Relaxed structures from a DFT study of Bi on Mo's site in MoTe2 (P63/mmc)

They can include metastable forms and reference structures, such as a clean host or a free molecule. Learned potentials proposed many of the starting structures, and made any amorphous part.

A periodic cell (BiMo37Te76, charge -3), relaxed in r2SCAN+rVV10:
114
Lattice="-12.3977 -9.2029 0 -14.1688 6.1353 0 -7.0844 0 -14.1809" pbc="T T T"
Te -9.09 0.884 -12.552
Te -17.48 -8.304 -12.538
Te -19.478 -4.848 -12.54
Te -28.253 -2.081 -12.46
Te -10.699 -2.097 -12.453
Te -21.258 -1.956 -12.455
Te -17.707 -1.961 -12.46
Te -15.938 1.027 -12.453
Te -12.468 0.987 -12.457
Te -17.643 4.054 -12.457
Te -26.523 -5.127 -12.431
Te -22.981 -5.128 -12.398
Te -15.975 -5.133 -12.395
Te -14.204 -2.071 -12.432
Te -24.754 -2.049 -12.433
Te -26.589 0.994 -12.433
Te -23.036 1.057 -12.433
Te -19.484 1.068 -12.432
Te -21.253 4.132 -12.402
Bi -19.505 -7.168 -10.635
Mo -15.782 -7.207 -10.635
Mo -28.291 -4.108 -10.636
Mo -24.767 -4.091 -10.635
Mo -14.18 -4.109 -10.635
Mo -21.28 -3.936 -10.635
Mo -17.679 -3.933 -10.635
Mo -26.525 -1.056 -10.636
Mo -8.968 -1.128 -10.636
Mo -23.013 -0.972 -10.635
Mo -19.48 -0.971 -10.636
Mo -15.949 -0.987 -10.637
Mo -12.441 -1.046 -10.637
Mo -24.84 2.025 -10.635
Mo -17.676 2.04 -10.637
Mo -14.191 2.025 -10.636
Mo -10.768 1.999 -10.636
Mo -21.262 2.071 -10.636
Mo -19.373 5.013 -10.636
Te -22.982 -5.129 -8.874
Te -15.974 -5.134 -8.874
Te -21.253 4.132 -8.87
Te -12.418 -5.144 -8.837
Te -28.252 -2.082 -8.812
Te -24.754 -2.05 -8.836
Te -14.203 -2.068 -8.84
Te -10.7 -2.096 -8.818
Te -21.257 -1.956 -8.815
Te -17.705 -1.959 -8.813
Te -15.938 1.025 -8.821
Te -12.467 0.987 -8.815
Te -23.035 1.058 -8.837
Te -19.484 1.069 -8.841
Te -17.643 4.053 -8.817
Te -14.127 4.076 -8.84
Te -17.479 -8.305 -8.734
Te -19.477 -4.849 -8.729
Te -9.091 0.884 -8.72
Te -19.481 -7.158 -5.358
Te -15.932 -7.154 -5.343
Te -12.396 -7.158 -5.331
Te -24.796 -4.086 -5.343
Te -21.261 -4.086 -5.346
Te -17.705 -4.086 -5.35
Te -14.166 -4.089 -5.345
Te -10.631 -4.094 -5.34
Te -23.028 -1.023 -5.339
Te -19.482 -1.021 -5.346
Te -15.936 -1.021 -5.341
Te -12.398 -1.025 -5.345
Te -8.853 -1.031 -5.346
Te -5.313 -1.028 -5.347
Te -21.253 2.044 -5.35
Te -17.712 2.044 -5.342
Te -14.17 2.047 -5.344
Te -10.632 2.051 -5.346
Te -15.94 5.115 -5.341
Mo -19.48 -5.109 -3.557
Mo -8.857 1.022 -3.556
Mo -5.312 1.022 -3.554
Mo -14.169 -8.181 -3.536
Mo -23.028 -5.11 -3.541
Mo -15.939 -5.106 -3.546
Mo -12.399 -5.11 -3.535
Mo -8.852 -5.11 -3.547
Mo -7.082 -2.051 -3.543
Mo -24.793 -2.047 -3.534
Mo -21.252 -2.043 -3.545
Mo -17.71 -2.045 -3.547
Mo -14.167 -2.046 -3.542
Mo -10.626 -2.046 -3.545
Mo -19.484 1.022 -3.545
Mo -15.939 1.025 -3.544
Mo -12.4 1.022 -3.547
Mo -17.712 4.089 -3.544
Mo -14.167 4.088 -3.546
Te -8.853 -1.02 -1.752
Te -10.625 2.042 -1.752
Te -7.085 2.048 -1.76
Te -15.948 -7.152 -1.748
Te -12.398 -7.158 -1.733
Te -24.798 -4.095 -1.74
Te -21.249 -4.091 -1.749
Te -17.714 -4.091 -1.748
Te -14.174 -4.088 -1.741
Te -10.62 -4.089 -1.743
Te -7.084 -4.092 -1.741
Te -23.019 -1.017 -1.742
Te -19.479 -1.023 -1.748
Te -15.941 -1.02 -1.747
Te -12.397 -1.021 -1.745
Te -5.315 -1.02 -1.747
Te -17.713 2.044 -1.747
Te -14.168 2.046 -1.742
Te -15.94 5.107 -1.744

A periodic cell (BiMo37Te76, charge -2, atomic moments summing to 0.8 μB), relaxed in r2SCAN+rVV10:
114
Lattice="-12.3977 -9.2029 0 -14.1688 6.1353 0 -7.0844 0 -14.1809" pbc="T T T"
Te -19.528 -4.785 -12.582
Te -31.629 -2.223 -12.581
Te -10.713 -2.085 -12.471
Te -21.277 -1.907 -12.462
Te -15.942 1.019 -12.453
Te -12.477 0.99 -12.468
Te -17.617 4.032 -12.467
Te -26.52 -5.128 -12.433
Te -22.985 -5.123 -12.389
Te -15.987 -5.13 -12.408
Te -28.269 -2.071 -12.441
Te -14.2 -2.07 -12.427
Te -24.77 -2.038 -12.44
Te -17.714 -1.965 -12.449
Te -9.014 0.94 -12.429
Te -26.599 1.004 -12.436
Te -23.055 1.081 -12.428
Te -19.49 1.08 -12.437
Te -21.262 4.147 -12.388
Mo -15.835 -7.2 -10.634
Bi -19.201 -6.98 -10.635
Mo -28.285 -4.119 -10.636
Mo -24.775 -4.075 -10.636
Mo -14.196 -4.114 -10.635
Mo -17.708 -3.963 -10.635
Mo -21.276 -3.885 -10.636
Mo -9.002 -1.115 -10.636
Mo -26.527 -1.037 -10.634
Mo -23.04 -0.957 -10.635
Mo -15.947 -0.993 -10.637
Mo -12.434 -1.033 -10.636
Mo -19.49 -0.949 -10.636
Mo -17.68 2.033 -10.637
Mo -14.195 2.019 -10.636
Mo -10.784 1.986 -10.637
Mo -24.862 2.052 -10.634
Mo -21.265 2.075 -10.636
Mo -19.329 5.009 -10.636
Te -22.986 -5.122 -8.885
Te -15.986 -5.129 -8.861
Te -21.26 4.147 -8.884
Te -12.43 -5.132 -8.832
Te -28.267 -2.073 -8.829
Te -14.2 -2.068 -8.845
Te -10.712 -2.084 -8.8
Te -24.769 -2.04 -8.83
Te -17.713 -1.965 -8.824
Te -21.276 -1.909 -8.809
Te -9.013 0.941 -8.843
Te -15.942 1.018 -8.821
Te -12.475 0.991 -8.804
Te -23.054 1.079 -8.842
Te -19.49 1.079 -8.834
Te -17.617 4.032 -8.806
Te -14.123 4.074 -8.839
Te -17.46 -8.361 -8.69
Te -19.527 -4.787 -8.69
Te -19.48 -7.157 -5.356
Te -8.857 -1.028 -5.354
Te -10.631 2.046 -5.353
Te -15.93 -7.154 -5.337
Te -12.399 -7.159 -5.328
Te -24.797 -4.089 -5.341
Te -21.263 -4.084 -5.344
Te -17.704 -4.087 -5.344
Te -14.169 -4.09 -5.338
Te -10.634 -4.094 -5.339
Te -23.03 -1.022 -5.339
Te -19.482 -1.021 -5.344
Te -15.939 -1.021 -5.34
Te -12.402 -1.025 -5.343
Te -5.312 -1.03 -5.342
Te -21.255 2.045 -5.347
Te -17.713 2.044 -5.339
Te -14.173 2.049 -5.342
Te -15.94 5.116 -5.339
Mo -19.482 -5.107 -3.556
Mo -8.857 1.02 -3.56
Mo -5.312 1.022 -3.553
Mo -14.17 -8.182 -3.531
Mo -23.027 -5.114 -3.545
Mo -15.941 -5.11 -3.541
Mo -12.401 -5.11 -3.533
Mo -8.855 -5.111 -3.548
Mo -24.793 -2.047 -3.535
Mo -21.254 -2.041 -3.545
Mo -17.712 -2.044 -3.544
Mo -14.171 -2.044 -3.542
Mo -10.627 -2.043 -3.548
Mo -7.086 -2.047 -3.547
Mo -19.486 1.023 -3.546
Mo -15.941 1.024 -3.543
Mo -12.4 1.024 -3.549
Mo -17.711 4.09 -3.542
Mo -14.171 4.09 -3.544
Te -21.251 -4.092 -1.75
Te -8.855 -1.019 -1.755
Te -5.317 -1.021 -1.75
Te -10.624 2.038 -1.756
Te -7.088 2.047 -1.763
Te -15.948 -7.157 -1.742
Te -12.396 -7.159 -1.733
Te -24.795 -4.1 -1.745
Te -17.715 -4.092 -1.746
Te -14.175 -4.086 -1.742
Te -10.62 -4.086 -1.747
Te -7.086 -4.09 -1.747
Te -23.02 -1.017 -1.745
Te -19.482 -1.022 -1.747
Te -15.943 -1.019 -1.746
Te -12.397 -1.019 -1.748
Te -17.714 2.043 -1.748
Te -14.168 2.046 -1.745
Te -15.941 5.108 -1.736

A periodic cell (BiMo37Te76, atomic moments summing to 2.5 μB), relaxed in r2SCAN+rVV10:
114
Lattice="-12.3977 -9.2029 0 -14.1688 6.1353 0 -7.0844 0 -14.1809" pbc="T T T"
Te -19.484 -4.825 -12.521
Te -31.629 -2.185 -12.518
Te -28.236 -2.08 -12.467
Te -10.705 -2.104 -12.467
Te -21.266 -1.934 -12.467
Te -17.698 -1.949 -12.469
Te -9.092 0.886 -12.514
Te -15.937 1.025 -12.453
Te -12.481 0.987 -12.471
Te -17.633 4.038 -12.471
Te -26.531 -5.123 -12.431
Te -22.994 -5.118 -12.406
Te -15.962 -5.127 -12.403
Te -14.192 -2.065 -12.429
Te -24.758 -2.042 -12.443
Te -26.582 0.998 -12.439
Te -23.039 1.059 -12.439
Te -19.482 1.063 -12.431
Te -21.251 4.124 -12.404
Mo -15.772 -7.215 -10.634
Bi -19.47 -7.145 -10.636
Mo -28.305 -4.105 -10.636
Mo -24.773 -4.078 -10.637
Mo -14.171 -4.11 -10.634
Mo -21.282 -3.912 -10.637
Mo -17.679 -3.92 -10.635
Mo -8.985 -1.134 -10.636
Mo -26.521 -1.044 -10.635
Mo -23.024 -0.973 -10.636
Mo -19.477 -0.98 -10.636
Mo -15.945 -0.992 -10.636
Mo -12.423 -1.035 -10.636
Mo -24.835 2.03 -10.635
Mo -17.678 2.043 -10.636
Mo -14.187 2.027 -10.636
Mo -10.785 1.996 -10.638
Mo -21.265 2.065 -10.636
Mo -19.35 5.003 -10.634
Te -22.994 -5.118 -8.869
Te -15.963 -5.127 -8.866
Te -21.252 4.124 -8.866
Te -12.412 -5.138 -8.829
Te -28.235 -2.081 -8.803
Te -14.193 -2.064 -8.841
Te -10.705 -2.103 -8.803
Te -24.757 -2.044 -8.828
Te -21.265 -1.935 -8.805
Te -17.698 -1.948 -8.803
Te -9.093 0.887 -8.758
Te -15.937 1.024 -8.82
Te -12.479 0.988 -8.802
Te -23.038 1.058 -8.832
Te -19.483 1.063 -8.84
Te -17.632 4.038 -8.8
Te -14.134 4.079 -8.842
Te -17.463 -8.319 -8.75
Te -19.484 -4.825 -8.75
Te -19.48 -7.157 -5.357
Te -15.929 -7.155 -5.34
Te -12.395 -7.157 -5.328
Te -24.795 -4.086 -5.34
Te -21.259 -4.084 -5.345
Te -17.704 -4.085 -5.346
Te -14.166 -4.09 -5.339
Te -10.63 -4.093 -5.337
Te -23.028 -1.022 -5.336
Te -19.481 -1.019 -5.343
Te -15.936 -1.02 -5.34
Te -12.398 -1.024 -5.341
Te -8.855 -1.03 -5.345
Te -5.312 -1.029 -5.344
Te -21.254 2.044 -5.345
Te -17.712 2.044 -5.34
Te -14.17 2.048 -5.341
Te -10.632 2.049 -5.346
Te -15.938 5.115 -5.337
Mo -19.48 -5.11 -3.557
Mo -8.855 1.022 -3.557
Mo -5.312 1.022 -3.555
Mo -14.168 -8.181 -3.534
Mo -23.025 -5.112 -3.545
Mo -15.939 -5.109 -3.545
Mo -12.398 -5.111 -3.534
Mo -8.853 -5.111 -3.544
Mo -24.792 -2.046 -3.534
Mo -21.251 -2.042 -3.545
Mo -17.709 -2.043 -3.546
Mo -14.169 -2.044 -3.543
Mo -10.626 -2.044 -3.545
Mo -7.084 -2.049 -3.545
Mo -19.483 1.024 -3.545
Mo -15.939 1.025 -3.543
Mo -12.4 1.024 -3.547
Mo -17.71 4.089 -3.544
Mo -14.167 4.089 -3.544
Te -21.249 -4.092 -1.753
Te -17.713 -4.09 -1.751
Te -8.853 -1.018 -1.754
Te -5.315 -1.02 -1.752
Te -10.624 2.042 -1.755
Te -7.085 2.048 -1.762
Te -15.948 -7.154 -1.749
Te -12.396 -7.157 -1.734
Te -24.794 -4.097 -1.744
Te -14.174 -4.086 -1.743
Te -10.62 -4.086 -1.745
Te -7.084 -4.09 -1.744
Te -23.018 -1.019 -1.743
Te -19.479 -1.021 -1.749
Te -15.941 -1.019 -1.747
Te -12.397 -1.019 -1.748
Te -17.712 2.045 -1.748
Te -14.168 2.046 -1.745
Te -15.94 5.107 -1.745

A periodic cell (BiMo17Te36, charge +1, net moment 2 μB), relaxed in HSE06:
54
Lattice="10.6266 0 0 5.3133 9.2029 0 0 0 14.1809" pbc="T T T"
Te 1.986 0.849 1.703
Te 8.673 0.914 1.732
Te 5.33 1 1.672
Te 10.585 4.379 1.698
Te 8.906 7.195 1.68
Te 12.384 7.194 1.681
Te 3.501 4.066 1.812
Te 7.09 4.085 1.794
Te 5.311 7.151 1.786
Mo 3.687 1.958 3.543
Mo 6.94 2 3.542
Bi 10.729 2.129 3.542
Mo 5.305 5.105 3.543
Mo 8.813 5.278 3.544
Mo 12.393 5.285 3.543
Mo 7.186 8.059 3.541
Mo 14.078 8.074 3.543
Mo 10.653 8.209 3.542
Te 3.502 4.065 5.273
Te 7.09 4.084 5.291
Te 5.312 7.151 5.299
Te 1.987 0.848 5.38
Te 8.673 0.914 5.353
Te 5.331 0.999 5.413
Te 10.586 4.376 5.388
Te 8.905 7.196 5.404
Te 12.385 7.193 5.404
Te 3.54 2.042 8.862
Te 7.083 2.043 8.861
Te 10.625 2.043 8.86
Te 5.308 5.108 8.86
Te 8.851 5.111 8.862
Te 12.396 5.111 8.861
Te 7.08 8.177 8.865
Te 10.626 8.18 8.866
Te 14.168 8.18 8.861
Mo 1.773 1.025 10.632
Mo 5.317 1.029 10.631
Mo 8.859 1.025 10.632
Mo 3.543 4.092 10.631
Mo 7.083 4.092 10.631
Mo 10.628 4.094 10.631
Mo 5.313 7.157 10.632
Mo 8.856 7.16 10.632
Mo 12.404 7.16 10.632
Te 3.54 2.044 12.402
Te 7.084 2.044 12.402
Te 10.624 2.045 12.403
Te 5.308 5.108 12.403
Te 8.85 5.111 12.398
Te 12.395 5.112 12.401
Te 7.08 8.178 12.401
Te 10.626 8.18 12.397
Te 14.167 8.18 12.403

A periodic cell (BiMo17Te36, net moment 3 μB), relaxed in HSE06:
54
Lattice="10.6266 0 0 5.3133 9.2029 0 0 0 14.1809" pbc="T T T"
Te 1.986 0.874 1.676
Te 8.653 0.903 1.679
Te 5.325 0.998 1.685
Te 10.607 4.362 1.669
Te 8.897 7.19 1.694
Te 12.381 7.191 1.694
Te 3.509 4.073 1.808
Te 7.098 4.084 1.799
Te 5.314 7.162 1.793
Mo 3.678 1.974 3.542
Mo 6.951 2 3.54
Bi 10.678 2.099 3.542
Mo 5.306 5.107 3.542
Mo 8.829 5.261 3.542
Mo 12.399 5.266 3.542
Mo 7.184 8.078 3.542
Mo 14.079 8.085 3.544
Mo 10.647 8.205 3.542
Te 3.509 4.072 5.276
Te 7.098 4.082 5.283
Te 5.315 7.161 5.292
Te 1.988 0.872 5.407
Te 8.652 0.904 5.405
Te 5.327 0.997 5.398
Te 10.607 4.36 5.416
Te 8.898 7.188 5.389
Te 12.38 7.189 5.39
Te 3.542 2.045 8.863
Te 7.083 2.045 8.862
Te 10.626 2.044 8.86
Te 5.31 5.11 8.856
Te 8.851 5.112 8.862
Te 12.398 5.112 8.861
Te 7.08 8.176 8.864
Te 10.625 8.182 8.864
Te 14.17 8.179 8.861
Mo 1.774 1.025 10.632
Mo 5.317 1.027 10.633
Mo 8.86 1.026 10.632
Mo 3.547 4.094 10.632
Mo 7.082 4.095 10.631
Mo 10.629 4.095 10.632
Mo 5.315 7.154 10.633
Mo 8.857 7.161 10.632
Mo 12.402 7.161 10.631
Te 3.541 2.045 12.403
Te 7.084 2.045 12.403
Te 10.626 2.045 12.404
Te 5.31 5.109 12.408
Te 8.85 5.111 12.4
Te 12.398 5.113 12.401
Te 7.081 8.177 12.402
Te 10.627 8.178 12.401
Te 14.169 8.178 12.402

A periodic cell (BiMo17Te36, charge -1, net moment 2 μB), relaxed in HSE06:
54
Lattice="10.6266 0 0 5.3133 9.2029 0 0 0 14.1809" pbc="T T T"
Te 1.986 0.846 1.61
Te 10.586 4.375 1.611
Te 8.686 0.924 1.727
Te 5.296 1.008 1.704
Te 8.899 7.19 1.723
Te 12.375 7.161 1.713
Te 3.515 4.077 1.786
Te 7.104 4.083 1.809
Te 5.313 7.17 1.81
Mo 3.612 2.013 3.542
Mo 6.935 1.996 3.541
Bi 10.876 2.199 3.542
Mo 5.294 5.097 3.542
Mo 8.86 5.243 3.542
Mo 12.403 5.188 3.542
Mo 7.188 8.116 3.543
Mo 14.059 8.08 3.544
Mo 10.645 8.2 3.542
Te 3.515 4.076 5.298
Te 7.104 4.082 5.274
Te 5.314 7.169 5.277
Te 8.685 0.926 5.356
Te 5.298 1.007 5.379
Te 8.901 7.187 5.361
Te 12.374 7.159 5.373
Te 1.989 0.845 5.474
Te 10.585 4.372 5.474
Te 3.54 2.045 8.863
Te 7.078 2.04 8.858
Te 10.621 2.042 8.859
Te 5.309 5.111 8.854
Te 8.846 5.111 8.862
Te 12.396 5.109 8.861
Te 7.076 8.172 8.862
Te 10.62 8.18 8.86
Te 14.164 8.179 8.856
Mo 1.771 1.022 10.631
Mo 5.314 1.025 10.634
Mo 8.853 1.022 10.632
Mo 3.546 4.094 10.632
Mo 7.079 4.09 10.63
Mo 10.625 4.093 10.632
Mo 5.309 7.155 10.633
Mo 8.853 7.159 10.632
Mo 12.399 7.16 10.629
Te 3.537 2.044 12.403
Te 7.081 2.041 12.408
Te 10.621 2.042 12.404
Te 5.31 5.109 12.41
Te 8.845 5.11 12.401
Te 12.397 5.112 12.4
Te 7.078 8.174 12.402
Te 10.623 8.175 12.404
Te 14.162 8.177 12.406

A periodic cell (BiMo17Te36, charge -2, net moment 1 μB), relaxed in HSE06:
54
Lattice="10.6266 0 0 5.3133 9.2029 0 0 0 14.1809" pbc="T T T"
Te 1.992 0.848 1.587
Te 10.59 4.379 1.587
Te 5.303 1.01 1.697
Te 8.907 7.195 1.71
Te 12.379 7.17 1.71
Te 8.718 0.945 1.763
Te 3.502 4.071 1.814
Te 7.107 4.087 1.813
Te 5.319 7.169 1.812
Mo 3.619 1.973 3.542
Mo 6.936 1.997 3.54
Bi 10.925 2.226 3.542
Mo 5.303 5.101 3.543
Mo 12.364 5.211 3.543
Mo 8.864 5.261 3.542
Mo 7.207 8.104 3.543
Mo 14.066 8.081 3.545
Mo 10.651 8.212 3.543
Te 8.717 0.946 5.322
Te 3.502 4.071 5.271
Te 7.108 4.086 5.269
Te 5.319 7.168 5.277
Te 5.306 1.009 5.387
Te 8.908 7.192 5.375
Te 12.378 7.167 5.376
Te 1.995 0.849 5.496
Te 10.588 4.375 5.5
Te 3.546 2.048 8.861
Te 7.085 2.043 8.856
Te 10.627 2.046 8.859
Te 5.313 5.113 8.851
Te 8.85 5.114 8.86
Te 12.401 5.113 8.858
Te 7.08 8.175 8.859
Te 10.625 8.185 8.858
Te 14.17 8.184 8.852
Mo 1.778 1.023 10.631
Mo 5.319 1.029 10.636
Mo 8.858 1.026 10.632
Mo 3.55 4.096 10.632
Mo 7.083 4.092 10.631
Mo 10.63 4.1 10.633
Mo 5.314 7.158 10.633
Mo 8.857 7.161 10.632
Mo 12.405 7.163 10.628
Te 3.542 2.047 12.406
Te 7.088 2.043 12.411
Te 10.627 2.046 12.405
Te 5.314 5.112 12.413
Te 8.848 5.113 12.404
Te 12.403 5.116 12.403
Te 7.082 8.176 12.404
Te 10.629 8.177 12.405
Te 14.167 8.182 12.408

A periodic cell (BiMo17Te36, charge -3), relaxed in HSE06:
54
Lattice="10.6266 0 0 5.3133 9.2029 0 0 0 14.1809" pbc="T T T"
Te 8.636 0.88 1.606
Te 1.969 0.891 1.656
Te 5.323 0.992 1.71
Te 10.627 4.315 1.655
Te 12.389 7.171 1.724
Te 3.507 4.056 1.808
Te 7.097 4.074 1.807
Te 5.314 7.149 1.812
Te 8.876 7.161 1.756
Mo 3.656 1.977 3.545
Mo 6.977 2 3.541
Bi 10.594 2.025 3.545
Mo 5.295 5.082 3.545
Mo 8.855 5.186 3.545
Mo 12.399 5.218 3.545
Mo 7.152 8.113 3.545
Mo 14.097 8.092 3.55
Mo 10.643 8.184 3.545
Te 3.506 4.057 5.282
Te 7.098 4.071 5.277
Te 5.316 7.146 5.284
Te 8.877 7.159 5.334
Te 1.973 0.889 5.433
Te 5.329 0.991 5.378
Te 10.627 4.31 5.437
Te 12.387 7.165 5.369
Te 8.636 0.88 5.485
Te 5.312 5.099 8.847
Te 3.544 2.031 8.862
Te 7.082 2.032 8.863
Te 10.627 2.033 8.859
Te 8.851 5.098 8.86
Te 12.397 5.098 8.859
Te 7.079 8.159 8.858
Te 10.623 8.169 8.858
Te 14.171 8.166 8.856
Mo 1.776 1.008 10.633
Mo 5.316 1.012 10.641
Mo 8.86 1.012 10.636
Mo 3.551 4.082 10.636
Mo 7.078 4.084 10.635
Mo 10.628 4.084 10.639
Mo 5.315 7.136 10.637
Mo 8.856 7.146 10.636
Mo 12.402 7.148 10.631
Te 3.54 2.03 12.413
Te 7.086 2.032 12.414
Te 10.628 2.03 12.412
Te 5.313 5.097 12.425
Te 8.847 5.099 12.413
Te 12.401 5.101 12.409
Te 7.081 8.162 12.412
Te 10.627 8.162 12.414
Te 14.169 8.164 12.409

A periodic cell (BiMo17Te36, charge +1), relaxed in HSE06:
54
Lattice="10.6266 0 0 5.3133 9.2029 0 0 0 14.1809" pbc="T T T"
Te 5.357 1.008 1.629
Te 12.4 7.216 1.627
Te 1.999 0.849 1.702
Te 10.598 4.393 1.7
Te 8.932 7.209 1.732
Te 8.678 0.912 1.769
Te 3.433 4.03 1.831
Te 7.071 4.104 1.801
Te 5.313 7.126 1.796
Mo 3.74 1.897 3.544
Mo 6.908 2.012 3.542
Bi 10.698 2.106 3.543
Mo 5.256 5.075 3.543
Mo 8.823 5.236 3.545
Mo 12.373 5.369 3.542
Mo 14.059 8.033 3.544
Mo 7.159 8.084 3.541
Mo 10.726 8.245 3.543
Te 8.678 0.911 5.318
Te 3.432 4.03 5.255
Te 7.071 4.103 5.285
Te 5.315 7.126 5.29
Te 2 0.847 5.381
Te 10.599 4.391 5.387
Te 8.932 7.21 5.353
Te 5.359 1.005 5.457
Te 12.4 7.214 5.458
Te 3.542 2.042 8.862
Te 7.086 2.046 8.861
Te 10.626 2.044 8.86
Te 5.306 5.107 8.858
Te 8.849 5.112 8.861
Te 12.395 5.112 8.862
Te 7.08 8.175 8.863
Te 10.626 8.181 8.867
Te 14.172 8.181 8.861
Mo 1.774 1.023 10.631
Mo 5.319 1.03 10.632
Mo 8.861 1.027 10.631
Mo 3.542 4.091 10.631
Mo 7.083 4.094 10.631
Mo 10.627 4.096 10.631
Mo 5.315 7.155 10.631
Mo 8.856 7.16 10.631
Mo 12.406 7.162 10.631
Te 3.54 2.043 12.401
Te 7.087 2.046 12.401
Te 10.625 2.045 12.402
Te 5.306 5.108 12.404
Te 8.849 5.112 12.399
Te 12.396 5.114 12.399
Te 7.08 8.175 12.401
Te 10.627 8.18 12.395
Te 14.171 8.181 12.401

A periodic cell (BiMo17Te36, charge -1), relaxed in HSE06:
54
Lattice="10.6266 0 0 5.3133 9.2029 0 0 0 14.1809" pbc="T T T"
Te 1.999 0.808 1.614
Te 10.556 4.404 1.619
Te 5.311 1.012 1.692
Te 8.899 7.192 1.738
Te 12.383 7.175 1.709
Te 8.752 0.961 1.814
Te 3.476 4.056 1.801
Te 7.081 4.091 1.804
Te 5.309 7.143 1.802
Mo 3.62 1.968 3.542
Mo 6.943 2.007 3.541
Bi 10.995 2.262 3.542
Mo 5.279 5.085 3.542
Mo 8.83 5.23 3.544
Mo 12.361 5.216 3.543
Mo 7.16 8.093 3.541
Mo 14.084 8.08 3.545
Mo 10.65 8.21 3.542
Te 8.752 0.96 5.272
Te 3.476 4.056 5.284
Te 7.081 4.089 5.279
Te 5.311 7.141 5.285
Te 8.9 7.191 5.346
Te 5.312 1.011 5.391
Te 12.383 7.174 5.378
Te 2.003 0.807 5.467
Te 10.555 4.4 5.468
Te 3.538 2.042 8.862
Te 7.079 2.037 8.856
Te 10.62 2.041 8.859
Te 5.305 5.107 8.855
Te 8.843 5.109 8.861
Te 12.392 5.109 8.86
Te 7.073 8.17 8.862
Te 10.618 8.179 8.861
Te 14.162 8.181 8.853
Mo 1.77 1.02 10.631
Mo 5.313 1.025 10.634
Mo 8.853 1.022 10.631
Mo 3.54 4.09 10.632
Mo 7.077 4.086 10.631
Mo 10.623 4.094 10.632
Mo 5.305 7.155 10.632
Mo 8.85 7.157 10.632
Mo 12.398 7.16 10.629
Te 3.535 2.042 12.404
Te 7.081 2.038 12.409
Te 10.62 2.042 12.404
Te 5.305 5.106 12.408
Te 8.841 5.109 12.401
Te 12.394 5.112 12.401
Te 7.074 8.172 12.402
Te 10.621 8.175 12.403
Te 14.16 8.179 12.408

A periodic cell (BiMo17Te36, charge -1), relaxed in HSE06 with forces of up to 0.15 eV/Å left:
54
Lattice="10.6266 0 0 5.3133 9.2029 0 0 0 14.1809" pbc="T T T"
Te 1.986 0.82 1.604
Te 10.563 4.387 1.607
Te 5.312 1.008 1.692
Te 8.9 7.19 1.721
Te 12.381 7.176 1.704
Te 8.732 0.949 1.758
Te 3.485 4.061 1.8
Te 7.089 4.085 1.806
Te 5.308 7.153 1.803
Mo 3.619 1.966 3.541
Mo 6.95 1.996 3.541
Bi 10.956 2.243 3.542
Mo 5.284 5.091 3.542
Mo 8.853 5.239 3.543
Mo 12.36 5.217 3.543
Mo 7.179 8.108 3.542
Mo 14.071 8.092 3.544
Mo 10.649 8.208 3.542
Te 8.731 0.95 5.327
Te 3.485 4.061 5.284
Te 7.089 4.083 5.277
Te 5.309 7.152 5.283
Te 5.313 1.008 5.391
Te 8.901 7.189 5.363
Te 12.38 7.175 5.382
Te 1.989 0.82 5.476
Te 10.562 4.383 5.481
Te 3.539 2.043 8.863
Te 7.08 2.038 8.856
Te 10.621 2.042 8.858
Te 5.306 5.109 8.855
Te 8.844 5.11 8.863
Te 12.393 5.11 8.861
Te 7.074 8.171 8.863
Te 10.62 8.179 8.862
Te 14.163 8.181 8.853
Mo 1.77 1.02 10.632
Mo 5.313 1.025 10.634
Mo 8.852 1.022 10.632
Mo 3.541 4.091 10.632
Mo 7.077 4.086 10.631
Mo 10.623 4.094 10.632
Mo 5.305 7.155 10.633
Mo 8.851 7.157 10.632
Mo 12.399 7.16 10.63
Te 3.537 2.043 12.403
Te 7.082 2.039 12.41
Te 10.621 2.042 12.405
Te 5.307 5.107 12.409
Te 8.842 5.109 12.4
Te 12.395 5.112 12.4
Te 7.075 8.172 12.401
Te 10.622 8.175 12.402
Te 14.162 8.18 12.408

A periodic cell (BiMo17Te36, net moment 1 μB), relaxed in HSE06:
54
Lattice="10.6266 0 0 5.3133 9.2029 0 0 0 14.1809" pbc="T T T"
Te 1.994 0.818 1.628
Te 10.563 4.394 1.638
Te 5.298 1.009 1.694
Te 8.904 7.192 1.717
Te 12.375 7.162 1.698
Te 8.718 0.943 1.783
Te 3.504 4.071 1.778
Te 7.093 4.085 1.806
Te 5.31 7.159 1.807
Mo 3.618 2.011 3.542
Mo 6.926 1.989 3.542
Bi 10.953 2.236 3.543
Mo 5.285 5.089 3.542
Mo 12.407 5.2 3.543
Mo 8.843 5.252 3.544
Mo 7.191 8.1 3.542
Mo 14.047 8.073 3.543
Mo 10.645 8.2 3.542
Te 8.718 0.945 5.301
Te 3.504 4.071 5.307
Te 7.093 4.083 5.278
Te 5.311 7.158 5.279
Te 5.298 1.008 5.391
Te 8.905 7.191 5.368
Te 12.376 7.163 5.388
Te 1.997 0.816 5.454
Te 10.563 4.39 5.45
Te 3.538 2.044 8.864
Te 7.079 2.038 8.857
Te 10.619 2.04 8.86
Te 5.308 5.109 8.857
Te 8.846 5.109 8.863
Te 12.394 5.109 8.862
Te 7.074 8.172 8.864
Te 10.62 8.179 8.863
Te 14.163 8.179 8.857
Mo 1.769 1.022 10.632
Mo 5.313 1.025 10.633
Mo 8.852 1.022 10.632
Mo 3.542 4.092 10.631
Mo 7.079 4.087 10.63
Mo 10.624 4.092 10.631
Mo 5.307 7.156 10.633
Mo 8.852 7.158 10.632
Mo 12.398 7.16 10.63
Te 3.536 2.044 12.401
Te 7.08 2.039 12.406
Te 10.619 2.042 12.403
Te 5.308 5.108 12.406
Te 8.844 5.109 12.399
Te 12.394 5.11 12.399
Te 7.076 8.174 12.4
Te 10.621 8.176 12.4
Te 14.161 8.178 12.406
